Simulation summary

With revPBE, we obtain for Sc2TlBi3 (P-6m2) a computed band gap of 0.0 eV.

In experiments on unstrained SnTe (Fm-3m), the band gap is 0.2 eV. With B3PW91, we obtain for rock-salt SnTe (Fm-3m) (+0.8% uniaxial strain along [110]) (remark: doubtful: the run may have ended in a false, metastable or unconverged electronic or spin state) a computed band gap of 0.0 eV.

Calculations on Pb3Hg2Se5 (C2/m) with revTPSS (remark: doubtful: the gap is so narrow that the bands may be crossed or inverted) yield a computed band gap of 0.1 eV.

Experiment gives AlAs (zincblende, F-43m) a band gap of 2.13 eV (300 K, indirect). Calculations on wurtzite aluminum arsenide (P63mc) with GW (G₀W₀@PBE) yield a computed band gap of 2.4 eV.

With HSE06@PBE, we obtain for Ba4GaTaO8 (C2/m) (+3.6% uniaxial strain along [100], other dimensions held) a computed band gap of 4.9 eV.

Calculations on MgCdSeTe (Pmm2) with WC yield a computed band gap of 1.1 eV.

Calculations on CdZnGeO4 (Imma) (+1% biaxial strain in the (010) plane) with PBEsol yield a computed band gap of 0.7 eV.

Measurements on PbSe (Fm-3m) find a band gap of 0.28 eV (cubic, 298 K). With B3LYP, we obtain for rock-salt PbSe (Fm-3m) a computed band gap of 1.5 eV.

With rev-vdW-DF2, we obtain for AlPS4 (aluminum thiophosphate) (P-42c) (+3% biaxial strain in the (001) plane, other dimensions held) a computed band gap of 2.4 eV.

When C (Fd-3m) is measured, the band gap is 5.5 eV (diamond, bulk). With LDA, we obtain for diamond (carbon) a computed band gap of 4.2 eV.

As measured, unstrained Te (P3121) has a band gap of 0.33 eV (298 K). Calculations on trigonal Te (P3121) (+2% uniaxial strain along [11-20], other dimensions held) with PBE+D3 yield a computed band gap of 0.2 eV.

As measured, SbO2 (Pna21) has a band gap of 3.26 eV (powder, UV-vis absorption at room temperature). With HSEsol, we obtain for SbO2 (antimony(III,V) oxide) (P42/mnm) a computed band gap of 0.0 eV.

With r2SCAN+rVV10, we obtain for HfNb2TiC4 (C2/m) (-0.5% biaxial strain in the (100) plane) a computed band gap of 0.0 eV.

In the lab, SiC (3C) shows a band gap of 2.3 eV (indirect; same value listed for 0 K and room temperature). With PBE, we obtain for SiC (P3m1) a computed band gap of 1.7 eV.

Calculations on WS (tungsten monosulfide) (P-6m2) (on the lattice of NbS) with PBEsol yield a computed band gap of 0.0 eV.

Experimentally, unstrained Ba2ScTaO6 (Fm-3m) has a band gap of 4.66 eV (powder, diffuse reflectance). With MS2, we obtain for Ba2ScTaO6 (P4/mmm) (+1.5% biaxial strain in the (110) plane, other dimensions held) a computed band gap of 1.1 eV.